First-principles data

We ran PET-OMat-S (machine-learned potential) on WCu8 [I4/mmm] and found that its formation energy is 0.20 eV/atom.

We ran MEAM (force field) on Co3Ni4 [R3] and found that its volume is 11.0 Å³/atom.

We ran PBEsol on SnSe [I4/m] (at 1 GPa) and found that its electron effective mass is 0.39 m_e.

In experiments on unstrained VPt3 (Pm-3m), the saturation moment per atom is 0.025 μB (4.2 K, high-field magnetization to 150 kOe). We ran r2SCAN on VPt3 [Pm-3m] (+1% biaxial strain in the (001) plane) and found that its magnetic moment is 0.34 μB/atom.

We ran HSE12s on Mo8Cr [I4/mmm] (+1% biaxial strain in the (001) plane) and found that its computed band gap is 0.00 eV.

We ran HSE06 on TlNiAlF6 [P312] (+1.2% biaxial strain in the (0001) plane) and found that its lattice constant a is 5.223 Å, its lattice constant c is 6.089 Å, its density is 4.665 g/cm³, its mean distance to the nearest neighbour is 1.961 Å, its shortest distance from F to its first shell of neighbours is 1.826 Å and its longest distance from F to its first shell of neighbours is 2.031 Å.

When Cu2MnHfS4 [I-42m] is calculated with PBEsol, the volume is 19.3 Å³/atom.

When MgCu2F12 [P-4m2] is calculated with r²SCAN+D3(BJ), the lattice constant a is 5.583 Å, the lattice constant c is 6.092 Å, the density is 3.317 g/cm³, the mean distance to the nearest neighbour is 1.808 Å, the shortest distance from Cu to its first shell of neighbours is 1.740 Å and the longest distance from Cu to its first shell of neighbours is 1.792 Å.

We ran PBEsol on BaMgPH [P4/nmm] and found that its elastic constant C13 is 29.27 GPa, its elastic constant C33 is 47.48 GPa, its elastic constant C44 is 30.46 GPa, its Poisson's ratio (Hill average) is 0.227, its longitudinal speed of sound in a polycrystal is 4.595 km/s and its transverse speed of sound in a polycrystal is 2.729 km/s.

We ran HSE06 on CdZn5SSe5 [P3m1] (under uniaxial strain of -2.4% in the [11-20] direction) and found that its computed smallest direct gap is 2.220 eV.

When Mo3InO9 [P6mm] (under uniaxial strain of +3.6% in the [0001] direction) is calculated with HSE06, the computed band gap is 0.00 eV.

When CrFe3Te4 [P-43m] is calculated with PBEsol, the lattice constant a is 5.655 Å, the density is 6.704 g/cm³ and the mean distance to the nearest neighbour is 2.501 Å.

We ran r2SCAN on Ba2MgHgO4 [P2/m] and found that its electron effective mass is 1.11 m_e.

We ran PBEsol on Cd2Pb3Sn3S8 [Pmm2] and found that its volume is 23.3 Å³/atom.

When PbSnS2 [Amm2] (+1% biaxial strain in the (001) plane) is calculated with MS0, the electron effective mass is 0.22 m_e.

When Rb2K2AuBr2Cl [P2/m] is calculated with DD-RSH-CAM, the computed band gap is 4.98 eV.